First-principles data

## ScGaAl6N8 (space group C2/m)
DFT-PBEsol results
unit-cell edge length a: 9.215 Å
lattice parameter b: 4.177 Å
c: 8.230 Å

## low quartz (silicon(IV) oxide)
r²SCAN+rVV10 results
remark: doubtful: it includes the strain energy of another functional's geometry
enthalpy of formation: -3.08 eV/atom
observed: formation enthalpy = -910.9 kJ/mol (298 K, Kubaschewski thermochemical tables)